[mTASK] tetragonal CuMgP (P4/nmm), (001) face, 12.2 Å thick film: theoretical Eg (direct) = 1.788 eV
[DFT-PBEsol] orthorhombic Ag2BaTe2 (Pnma), (010) face, 6.9 Å thick film: theoretical Eg (direct) = 0.881 eV
[DFT-HSE06] KCaSbI6 (P312): theoretical Eg (direct) = 3.249 eV
[DFT-HSE06] cubic SrBaSi (F-43m), (110) face, 5.5 Å thick film: theoretical Eg (direct) = 0.656 eV
[HISS] orthorhombic HgCd2Te3 (Pmn21), (100) face, 9.2 Å thick film: theoretical Eg (direct) = 2.083 eV
[HSE06+D3] monoclinic SiTe (C2), 2D slab, 1-layer: theoretical Eg (direct) = 1.242 eV
[PBEsol+D3(BJ)] tetragonal SrTe3 (P-421m), (100) face, 7.8 Å thick film: theoretical Eg (direct) = 1.280 eV
[DFT-HSE06] GaB2P2Sb (P3m1), (11-20) surface, 7.2 Å film: theoretical Eg (direct) = 1.284 eV
[DFT (LDA)] YBiV2O8 (I-4m2), (100) surface, 7.2 Å film: theoretical Eg (direct) = 3.401 eV [expt.: bulk Bi0.5Y0.5VO4 (alloy, I41/amd): band gap = 2.7 eV (diffuse reflectance onset)]
[mBEEF] orthorhombic Cu2SiS2Se (Imm2), (010) face, 5.5 Å thick film: theoretical Eg (direct) = 1.020 eV